DFT results

formula, symmetry, system, experiment, method, remark, result
ZrPd2Cd, Fm-3m, -, -, r²SCAN, -, N(E) within ~0.2 eV of E_F 0.604 states/eV per atom; ⟨v_F⟩ 5.447 10⁵ m/s; Voigt–Reuss–Hill shear modulus 36.04 GPa; E_Hill 99.95 GPa; C11 168.4 GPa; C12 136.4 GPa
BaSi, Cmcm, -, "density = 4.433 g/cm³ (X-ray), a = 5.028, b = 11.929, c = 4.131 Å (diffraction, on the paper's own axes)", r²SCAN, -, D_calc 4.345 g/cc; mean distance to the closest neighbouring atom 2.956 Å; cell length a 5.067 Å; b-axis lattice constant 12.03 Å; cell parameter along the c axis 4.149 Å; mean distance between the barium site and the 7 closest atoms 3.465 Å
NbW2, Cmme, -, -, HSE06, -, calculated band gap E_g 0.00 eV
3R-niobium diselenide, -, -, -, r2SCAN+D3(BJ), -, N(E) within ~0.2 eV of E_F 0.916 states/eV per atom; ⟨v_F⟩ 2.356 10⁵ m/s
InNTi2, R-3m, -, -, r²SCAN, -, "N(E) within ~0.2 eV of E_F 0.586 states/eV per atom; ⟨v_F⟩ 2.633 10⁵ m/s; direction-averaged ω_p 3.353 eV; unscreened plasma energy in the basal plane 3.225 eV; bare c-axis plasma frequency ω_p,c 3.595 eV; out-of-plane (c-axis) ρλ product 13.91 10⁻¹⁶ Ω m²"
PdPt5Sn2, I4/mmm, -, -, PBEsol, -, E_form -0.44 eV per atom
HgMgTe2, P-4m2, (001) in-plane biaxial strain of -0.5%, -, BLYP, -, lowest zone-center optical phonon frequency (negative if imaginary) 28.28 cm^-1
AlGa2NP2, I-4m2, -, -, PET-OMAD-S (machine-learned potential), -, bulk modulus K 103 GPa
Al3In2P4Sb, R3m, -, -, SevenNet-l3i5 (machine-learned potential), without LO-TO splitting, highest phonon wavenumber at q = 0 (without LO–TO splitting) 406 cm^-1
AuCu2Pd2, C2/m, -, -, r²SCAN, -, average bond length from Pd to its 12 closest atoms 2.720 Å
Br3Cs2IRb2, Cm, -, -, r²SCAN, -, ε(0) 5.1
Br6NaRbTe, P312, -, -, HSE06, doubtful: it includes the strain energy of another functional's geometry, E_form -1.07 eV per atom
CoPdSc2, P4/mmm, -, -, MACE-MPA-0 (machine-learned potential), -, lowest zone-center optical phonon frequency (negative if imaginary) 115.9 cm^-1
magnesium orthosilicate, Imma, -, "Mg2SiO4 (spinel, Fd-3m): highest zone-centre phonon = 837 cm⁻¹ (powder, micro-Raman)", PBEsol, without LO-TO splitting, highest phonon wavenumber at q = 0 (without LO–TO splitting) 764 cm^-1
VPt3, Pm-3m, +1.5% uniaxial strain along [001], "unstrained VPt3 (phase not stated): ordered moment = 1 μB (for V, 1.7 K, atomically ordered)", r2SCAN+rVV10, -, N(E) within ~0.2 eV of E_F 0.951 states/eV per atom; DOS spin polarization near E_F 62.97 %; largest atomic spin magnetic moment 1.680 μB; energy relative to the unstrained structure 2.469 meV atom⁻¹; uniaxial stress (tension positive) 3.641 GPa
CRb, P-62m, in the unit cell of CsC, -, r²SCAN, -, mean distance to the closest neighbouring atom 2.304 Å; mean distance between the rubidium site and the 6 closest atoms 3.386 Å
CaNRhSi, P4/nmm, -, -, r²SCAN, -, phonon resistivity ρ_ph perpendicular to c at room temperature 29.44 micro-ohm cm; c-axis ρ_e-ph at room temperature 456.4 micro-ohm cm; dimensionless electron–phonon coupling λ_el-ph 0.265; mean free path of electrons at room temperature 15.38 nm
O2PdTl2, Cmc2_1, -, -, HSE06, doubtful: it relaxed to a cell whose proportions differ from the given one's by over 8%, calculated E_g (direct) 1.607 eV; direction-averaged hole mass m_h (harmonic mean) 0.684 m₀
GaAlS3, Cc, +1% uniaxial strain along [001], -, r²SCAN, -, energy relative to the unstrained structure 0.576 meV atom⁻¹; uniaxial stress (tension positive) 0.853 GPa
Mn3Nb2V, P4/mmm, -, -, MACE-MPA-0 (machine-learned potential), -, C44 53.41 GPa; Voigt-Reuss-Hill Poisson ratio ν_VRH 0.361; longitudinal wave velocity of the polycrystalline aggregate 6.352 km s⁻¹; transverse elastic wave velocity in the polycrystal 2.960 km s⁻¹; θ_D^el 415.0 K
Hg5SSeTe3, R3m, +2% axial strain in the [0001] direction, -, Stillinger-Weber (force field), -, lowest zone-center optical phonon frequency (negative if imaginary) 22.74 cm^-1
Si2Ta2Ti, P4/mbm, -, -, r²SCAN, -, E_form -0.73 eV per atom
CCaCsFO3, P-6m2, -, -, AFQMC, -, atomisation energy per atom 5.303 eV per atom
FeIr3, R-3m, -, "FeIr3 (chengdeite, Pm-3m): density = 19.3 g/cm³ (X-ray density)", r²SCAN, -, cell length a 5.390 Å; cell parameter along the c axis 6.598 Å; D_calc 18.98 g/cc; mean distance to the closest neighbouring atom 2.694 Å; average bond length from Fe to its 12 closest atoms 2.695 Å
LaMnO6Sb, P312, (10-10) in-plane biaxial strain of -2%, -, PBEsol, -, mean atomic volume 12.8 Å3/atom
Mg3CdO2S2, C2, -, -, PBEsol, -, θ_D^el 344.6 K
RhAl3S6, R-3, -0.8% uniaxial strain along [0001], -, r²SCAN, -, ε(0) 15.7
CMo2Si, P6_3/mmc, in the unit cell of Ti2CSi, -, PBEsol, -, lowest zone-center optical phonon frequency (negative if imaginary) 69.64 cm^-1
Ba2O6SnZr, P4/mmm, -, -, PBEsol, -, E_form -2.85 eV per atom
LaNi2P2, I4/mmm, -, -, PBEsol, without LO-TO splitting, highest phonon wavenumber at q = 0 (without LO–TO splitting) 330 cm^-1
Al4BSb5, Cm, -, -, PBEsol, -, bulk modulus K 60 GPa
Ba2O6TaTl, Fm-3m, +1.6% axial strain in the [001] direction, -, r²SCAN, -, calculated band gap E_g 2.84 eV